Calculated properties

GGA-PBEsol gives trigonal IrAgCu2Al4 (P3m1) (+0.8% [0001] uniaxial strain) a cell volume per atom of 15 Å^3/atom.
BEEF-vdW predicts that orthorhombic Hf3NiN (Cmcm) has a cell volume per atom of 16 Å^3/atom.
GGA-PBEsol predicts that tetragonal HfMnPt2 (P4/mmm) has a cell volume per atom of 15 Å^3/atom.
r2SCAN meta-GGA gives monoclinic Hf2ZrO (Cc) a cell volume per atom of 17 Å^3/atom.
PET-OMat-S (machine-learned potential) gives rhombohedral Cu2NiSn (R3m) (under an applied pressure of 5 GPa) a cell volume per atom of 13 Å^3/atom. Measurements on Cu2NiSn (Fm-3m) at ambient pressure find a volume of 13.26 Å³/atom (diffraction).
rVV10 gives NbS2 (R-3m) (+1.2% biaxial strain in the (0001) plane) a cell volume per atom of 21 Å^3/atom.
r2SCAN meta-GGA predicts that tetragonal SrCuSb2 (P4/nmm) has a cell volume per atom of 26 Å^3/atom.
MACE-MPA-0 (machine-learned potential) gives half-Heusler LiInSn (F-43m) a cell volume per atom of 26 Å^3/atom. Experiment gives LiInSn (F-43m) a volume of 24.80 Å³/atom (diffraction).